Calculated properties

rhombohedral caesium lead fluoride | r2SCAN, of the electrons alone, at long wavelengths | refractive index 1.669 | birefringence 0.003; vs experimental value: CsPbF3 (Pm-3m): refractive index = 1.599 (powder, at 589 nm, grain immersion)
2H-LiNbS2 [P63/mmc] | PET-OMAD | rise of pressure for each kelvin at fixed volume and 300 K by a learned potential 3.07 MPa/K
Bi7Ni2I4 [C2/m] | r2SCAN+rVV10 | difference between the highest and the lowest plasma frequency 3.31 eV
Ba2BiNbO6 [R-3] | DD-RSH-CAM with spin-orbit coupling | computed excess of the least direct gap over the band gap by DD-RSH-CAM 0.03 eV